First-principles data

We ran LDA (VWN) on TiZrPTe2 [R3m] and found that its DOS within ~0.2 eV of EF is 0.453 states/eV per atom.
We ran PBE on the (100) surface plane of MoN2Ti3 [Imm2] (4.2 Å film) and found that its DOS within ~0.2 eV of EF is 0.879 states/eV per atom.
We ran PBE on the (110) surface plane of AlGaNiRu [P4mm] (4.2 Å film) and found that its DOS within ~0.2 eV of EF is 0.824 states/eV per atom.
When Ga3Pt2 [P-3m1] is calculated with optB88-vdW, the DOS within ~0.2 eV of EF is 0.223 states/eV per atom.
When the (010) surface plane of AuCuSn8 [C222] (6.1 Å film) is calculated with r2SCAN (remark: doubtful), the DOS within ~0.2 eV of EF is 0.385 states/eV per atom.
When a sheet of PtSeTe [P3m1] (3 layers) is calculated with PBE+D3(BJ), the DOS within ~0.2 eV of EF is 0.300 states/eV per atom.
When the (10-10) surface plane of Mn2NiO3 [P-3m1] (8.0 Å film) is calculated with PBEsol (remark: doubtful), the DOS within ~0.2 eV of EF is 0.434 states/eV per atom and the spin polarization ratio near the Fermi energy is 29.17 %.
We ran r2SCAN on the (001) surface plane of diiron silicide [I4/mmm] (8.8 Å film) and found that its DOS within ~0.2 eV of EF is 0.778 states/eV per atom, its spin polarization ratio near the Fermi energy is -48.65 % and its max. atomic spin moment ms is 2.558 μB.
When a two-dimensional (2D) nanosheet of GaSeTeTl [P63mc] (1 layer) is calculated with LDA, the DOS within ~0.2 eV of EF is 0.097 states/eV per atom.
When 1T-PtSe2 [P-3m1] is calculated with rev-vdW-DF2, the DOS within ~0.2 eV of EF is 0.205 states/eV per atom.
When the (010) surface of Ru2CoNi3Al6 [Cmmm] (18.7 Å film) is calculated with PBEsol, the DOS within ~0.2 eV of EF is 0.425 states/eV per atom.
We ran PBE on the (110) surface plane of CNNbZr [P4/mmm] (9.0 Å film) and found that its DOS within ~0.2 eV of EF is 0.408 states/eV per atom.
When PdSi2Ti [Pmc21] is calculated with optB88-vdW, the DOS within ~0.2 eV of EF is 0.410 states/eV per atom.
When the (100) surface plane of Cu2Sb-type manganese aluminum germanide (3.8 Å film) is calculated with PBEsol, the DOS within ~0.2 eV of EF is 0.821 states/eV per atom, the spin polarization ratio near the Fermi energy is -32.65 % and the max. atomic spin moment ms is 2.760 μB.
We ran PBE on CoCu [P63/mmc] and found that its DOS within ~0.2 eV of EF is 0.932 states/eV per atom, its mean Fermi velocity ⟨vF⟩ is 3.481 10⁵ m/s, its spin polarization ratio near the Fermi energy is -66.09 % and its max. atomic spin moment ms is 1.699 μB.
We ran WC on the (110) surface plane of B1 cadmium oxide (8.3 Å film) (remark: doubtful) and found that its DOS within ~0.2 eV of EF is 0.158 states/eV per atom.
We ran optB88-vdW on the (010) surface plane of ordered Ta0.25Nb0.75As0.25P0.75 [Cm] (6.7 Å film) and found that its DOS within ~0.2 eV of EF is 0.612 states/eV per atom.
When the (100) surface plane of Al2CuTi [Imm2] (5.5 Å film) is calculated with PBE, the DOS within ~0.2 eV of EF is 1.135 states/eV per atom.
We ran rev-vdW-DF2 on the (110) surface of IrCuAl2 [Cmme] (10.8 Å film) and found that its DOS within ~0.2 eV of EF is 0.313 states/eV per atom.
When the (010) surface of W2GeSi3 [Amm2] (9.2 Å film) is calculated with PBE (remark: doubtful), the DOS within ~0.2 eV of EF is 0.509 states/eV per atom.
We ran LDA on a (10-10) slab of zirconium nitride (about 8 Å thick) and found that its DOS within ~0.2 eV of EF is 0.393 states/eV per atom.
When the (11-20) surface plane of copper chromium diselenide [R3m] (5.5 Å film) is calculated with vdW-DF2, the DOS within ~0.2 eV of EF is 0.413 states/eV per atom, the spin polarization ratio near the Fermi energy is 99.99 % and the max. atomic spin moment ms is 3.234 μB.
We ran LDA on Fe3Sn [Fm-3m] and found that its DOS within ~0.2 eV of EF is 0.877 states/eV per atom, its mean Fermi velocity ⟨vF⟩ is 3.252 10⁵ m/s, its spin polarization ratio near the Fermi energy is -32.82 % and its max. atomic spin moment ms is 2.562 μB. In the lab, Fe3Sn (P63/mmc) shows an ordered moment of 2.2 μB (for Fe, saturation magnetisation).
We ran PBE+D3(BJ) on the (100) surface plane of Cu3Ti-type Cu3Sn (8.5 Å film) and found that its DOS within ~0.2 eV of EF is 0.271 states/eV per atom.